GGA-PBE run on A15 V3Si [Pm-3n] finished: lattice constant a = 4.712 Å, density = 5.744 g/cc, average nearest-neighbor distance = 2.425 Å, shortest V–neighbor distance in the first coordination shell = 2.356 Å, longest V–neighbour distance in the first coordination sphere = 2.885 Å; vs observed: a = 4.72 Å (A15), density 5.7 g/cm³ (298 K)
LDA run on In3Sb [Pmm2, no. 25], biaxially strained by -2.4% in the (100) plane finished: lattice constant a = 3.162 Å, unit-cell edge length b = 5.229 Å, cell length c = 5.933 Å, density = 7.891 g/cc, average nearest-neighbor distance = 3.140 Å, shortest In–neighbor distance in the first coordination shell = 3.139 Å
GGA-PBE run on Mg5ZnO6 [C2/m, no. 12], biaxially strained by +0.75% in the (010) plane finished: lattice constant a = 15.77 Å, unit-cell edge length b = 3.005 Å, cell length c = 5.258 Å, density = 3.997 g/cc, average nearest-neighbor distance = 2.129 Å, shortest O–neighbor distance in the first coordination shell = 2.116 Å
PBE+U run on In4V2O7 [P-3m1, no. 164] finished: lattice constant a = 5.967 Å, cell length c = 7.818 Å
PBE+U run on Sn2MnO4 [Fd-3m, no. 227] finished: lattice constant a = 9.422 Å
GGA-PBEsol run on Zr4Nb2CN5 [Pm, no. 6], biaxially strained by -2% in the (100) plane finished: lattice constant a = 5.631 Å, unit-cell edge length b = 3.126 Å, cell length c = 7.634 Å, density = 7.819 g/cc, average nearest-neighbor distance = 2.213 Å, shortest Nb–neighbor distance in the first coordination shell = 2.197 Å
r²SCAN run on AgCu2Ga [P4/mmm, no. 123], biaxially strained by +3% in the (001) plane finished: lattice constant a = 3.046 Å, cell length c = 5.973 Å, density = 9.133 g/cc, average nearest-neighbor distance = 2.584 Å, shortest Ga–neighbor distance in the first coordination shell = 2.544 Å, longest Ga–neighbour distance in the first coordination sphere = 2.544 Å
GGA-PBE run on Cu7Al2Ga2 [P-6m2, no. 187], under uniaxial strain of +3% in the [1-100] direction finished: lattice constant a = 4.235 Å, cell length c = 10.07 Å, density = 6.936 g/cc, average nearest-neighbor distance = 2.448 Å, shortest Ga–neighbor distance in the first coordination shell = 2.421 Å, longest Ga–neighbour distance in the first coordination sphere = 2.945 Å
GGA-PBE run on HfZr2N3 [P21/m, no. 11], under uniaxial strain of +1% in the [100] direction finished: lattice constant a = 5.668 Å, unit-cell edge length b = 3.226 Å, cell length c = 7.902 Å, density = 9.263 g/cc, average nearest-neighbor distance = 2.265 Å, shortest Zr–neighbor distance in the first coordination shell = 2.291 Å
PBE+D3(BJ) run on In2SbI [P63mc] finished: lattice constant a = 4.592 Å, cell length c = 17.56 Å, density = 4.952 g/cc, average nearest-neighbor distance = 2.930 Å, shortest I–neighbor distance in the first coordination shell = 3.146 Å, longest I–neighbour distance in the first coordination sphere = 3.146 Å
GGA-PBEsol run on silicon(IV) oxide [Pccn, no. 56] finished: lattice constant a = 4.734 Å, unit-cell edge length b = 8.094 Å, cell length c = 8.643 Å, density = 2.410 g/cc, average nearest-neighbor distance = 1.616 Å, minimum nearest-neighbour distance for Si = 1.610 Å; vs observed: SiO2 (hexagonal quartz-like): density 2.65 g/cm³
PBE+D3(BJ) run on paraguanajuatite (dibismuth triselenide), biaxially strained by +0.8% in the (0001) plane finished: lattice constant a = 4.178 Å, cell length c = 28.17 Å, density = 7.660 g/cc, average nearest-neighbor distance = 2.912 Å, shortest Se–neighbor distance in the first coordination shell = 2.871 Å, longest Se–neighbour distance in the first coordination sphere = 3.075 Å; vs observed: unstrained Bi2Se3 (R-3m): density 7.51 g/cm³ (298 K); unstrained Bi2Se3 (rhombohedral quintuple-layer structure, hexagonal cell, R-3m): a = 4.142, c = 28.64 Å (powder X-ray diffraction)
GGA-PBEsol run on TiTa2NbCo8 [R3m, no. 160] finished: lattice constant a = 4.682 Å, cell length c = 22.94 Å, density = 11.14 g/cc, average nearest-neighbor distance = 2.447 Å, shortest Co–neighbor distance in the first coordination shell = 2.314 Å, longest Co–neighbour distance in the first coordination sphere = 2.368 Å
r²SCAN run on Si2GeSn [P-4m2, no. 115] finished: lattice constant a = 4.080 Å, cell length c = 5.804 Å, density = 4.253 g/cc, average nearest-neighbor distance = 2.474 Å
GGA-PBE run on YbMg2Bi2 [P-3m1, no. 164] finished: lattice constant a = 4.768 Å, cell length c = 7.652 Å, density = 7.049 g/cc, average nearest-neighbor distance = 3.012 Å, shortest Bi–neighbor distance in the first coordination shell = 2.943 Å, longest Bi–neighbour distance in the first coordination sphere = 3.292 Å; vs observed: a = 4.732, c = 7.652 Å (single crystal, single-crystal X-ray diffraction at 200 K)
GGA-PBE run on SnGe [I-4m2, no. 119], biaxially strained by -1% in the (110) plane finished: lattice constant a = 5.543 Å, cell length c = 3.050 Å, density = 6.783 g/cc, average nearest-neighbor distance = 2.874 Å, shortest Ge–neighbor distance in the first coordination shell = 2.874 Å, longest Ge–neighbour distance in the first coordination sphere = 3.050 Å
LDA run on Ca2AlTaO6 [I4/m] finished: lattice constant a = 5.302 Å, cell length c = 7.667 Å, density = 5.918 g/cc, average nearest-neighbor distance = 1.991 Å, shortest O–neighbor distance in the first coordination shell = 1.872 Å, longest O–neighbour distance in the first coordination sphere = 1.965 Å
GGA-PBE run on CTiO4 [R-3m, no. 166], at a pressure of 8 GPa finished: lattice constant a = 4.764 Å, cell length c = 27.81 Å, density = 2.258 g/cc, average nearest-neighbor distance = 1.525 Å, ⟨d⟩ from the Ti site to its 4 NNs = 1.753 Å
rev-vdW-DF2 run on Si8C7Ge [P3m1, no. 156], at a pressure of 2 GPa finished: lattice constant a = 3.055 Å, cell length c = 23.21 Å, density = 3.376 g/cc, average nearest-neighbor distance = 1.916 Å, shortest Ge–neighbor distance in the first coordination shell = 2.490 Å, longest Ge–neighbour distance in the first coordination sphere = 2.490 Å
r²SCAN run on CdMg3S3Te [P3m1, no. 156] finished: lattice constant a = 4.187 Å, cell length c = 13.59 Å, density = 3.292 g/cc, average nearest-neighbor distance = 2.505 Å, shortest S–neighbor distance in the first coordination shell = 2.443 Å, longest S–neighbour distance in the first coordination sphere = 2.557 Å
GGA-PBEsol run on CdMnSeTe [Cm], -0.5% biaxial strain in the (001) plane finished: lattice constant a = 18.74 Å, unit-cell edge length b = 4.354 Å, cell length c = 8.722 Å, density = 5.362 g/cc, average nearest-neighbor distance = 2.596 Å, shortest Te–neighbor distance in the first coordination shell = 2.671 Å
GGA-PBEsol run on InAlPSb [R3m, no. 160] finished: lattice constant a = 4.212 Å, cell length c = 21.07 Å, density = 4.534 g/cc, average nearest-neighbor distance = 2.553 Å
GGA-PBEsol run on Pb2SbTaO6 [Amm2] finished: lattice constant a = 8.122 Å, unit-cell edge length b = 6.210 Å, cell length c = 6.084 Å, density = 8.800 g/cc, average nearest-neighbor distance = 2.055 Å
GGA-PBEsol run on TaVO5 [P21/m, no. 11] finished: lattice constant a = 3.897 Å, unit-cell edge length b = 3.718 Å, cell length c = 12.39 Å, density = 5.768 g/cc, average nearest-neighbor distance = 1.804 Å, conventional-cell β = 90.06 degrees